Ga₃AlP₄ [Cm, no. 8]; GFN1-xTB (tight binding); average volume per atom: 22 Å3/atom
CdSnBr6 [R3]; PET-OMAD-S+D3(BJ) (machine-learned potential); average volume per atom: 29 Å3/atom
SrCaScIrO₆ [F4̄3m, no. 216]; DFT-PBEsol; average volume per atom: 12 Å3/atom
Ta₃MoO₈ [Immm, no. 71], 20 GPa; DFT-PBEsol; average volume per atom: 11 Å3/atom
Pt₆GeSi₂ [P6̄, no. 174]; DFT-r2SCAN; average volume per atom: 15 Å3/atom
HgCd₃S₂Se₂ [Pmm2, no. 25]; PBEsol+D3(BJ); average volume per atom: 26 Å3/atom
CdZn4Se5 [I-4m2], -1% uniaxial strain along [001]; Stillinger-Weber (force field); average volume per atom: 24 Å3/atom
CoPtSi₄ [P4/mmm, no. 123]; MACE-MPA-0 (machine-learned potential); average volume per atom: 15 Å3/atom
NbP [P6̄m2, no. 187]; DFT-PBE; average volume per atom: 16 Å3/atom
AuSn₂ [Fm3̄m, no. 225]; CHGNet 0.3.0 (machine-learned potential); average volume per atom: 26 Å3/atom [experiment: AuSn2 (Pbca): volume = 23.88 Å³/atom (diffraction)]
Sb₄S₄BrI₃ [Pm, no. 6]; PET-OMat-S+D3(BJ) (machine-learned potential); average volume per atom: 28 Å3/atom
TaNbO₅ [P2/m, no. 10], (001) in-plane biaxial strain of +2.4%; PET-MAD-S 1.6 (machine-learned potential); average volume per atom: 19 Å3/atom
HfSiO₄ [F4̄3m, no. 216]; DFT-PBEsol; average volume per atom: 23 Å3/atom [experiment: HfSiO4 (I41/amd): volume = 10.73 Å³/atom (diffraction)]
Sn₃C₂Ge [P3m1, no. 156], 12 GPa; DFT-PBE; average volume per atom: 18 Å3/atom
FePt5 [P-3m1]; DFT-PBE; average volume per atom: 15 Å3/atom
B2 FeRh [Pm3̄m, no. 221]; SevenNet-0 (machine-learned potential); average volume per atom: 14 Å3/atom [experiment: volume = 13.41 Å³/atom (diffraction)]
Ni₃GeSi₂ [P2₁/m, no. 11], (001) in-plane biaxial strain of +2%; PET-OMat-S (machine-learned potential); average volume per atom: 12 Å3/atom
KTaO₃ [Pm3̄m, no. 221], (001) in-plane biaxial strain of -1.2%; PET-OMat-S (machine-learned potential); average volume per atom: 13 Å3/atom [experiment: unstrained KTaO3 (Pm-3m): volume = 12.69 Å³/atom (298 K, diffraction)]
Y₃GeN₃O₂ [Fmm2, no. 42], (001) in-plane biaxial strain of +0.75%; DFT-r2SCAN; average volume per atom: 13 Å3/atom
Sr₄SSe₃ [R3̄m, no. 166], -1% [112̄0] uniaxial strain; DFT-PBE; average volume per atom: 30 Å3/atom
VHfTa2C2 [Amm2], at 6 GPa; PET-OMat-S (machine-learned potential); average volume per atom: 13 Å3/atom
InN; DFT-PBE; average volume per atom: 16 Å3/atom [experiment: volume = 15.39 Å³/atom (diffraction)]
KNaBr2 [P-3m1]; DFT-PBEsol; average volume per atom: 30 Å3/atom
Ga₂TeSe [P3̄m1, no. 164], 15% unlike-species pairs, P3̄m1 ordering; PBE+D3(BJ); average volume per atom: 27 Å3/atom
ZrSi [P6₃/mmc, no. 194], (0001) in-plane biaxial strain of -1.6%; DFT (LDA); average volume per atom: 19 Å3/atom [experiment: unstrained ZrSi (Cmcm): volume = 17.49 Å³/atom (diffraction)]
GaAl2N3 [Cm], Cm order with 39% unlike pairs; MACE-MPA-0 (machine-learned potential); average volume per atom: 11 Å3/atom
B2 YRh; DFT-PBE; average volume per atom: 20 Å3/atom [experiment: volume = 19.77 Å³/atom (diffraction)]
In₃GaP₄ [P4̄3m, no. 215]; PBE+D3(BJ); average volume per atom: 24 Å3/atom
PbSi5Ge6 [P3m1], +2% uniaxial strain along [0001]; AM05; average volume per atom: 23 Å3/atom
Cd₂TeS [Cm, no. 8]; DFT-r2SCAN; average volume per atom: 30 Å3/atom
zinc-blende SiGe; GFN1-xTB (tight binding); average volume per atom: 23 Å3/atom
MnZn4S5 [P3m1]; MACE-MPA-0+D3(BJ) (machine-learned potential); average volume per atom: 20 Å3/atom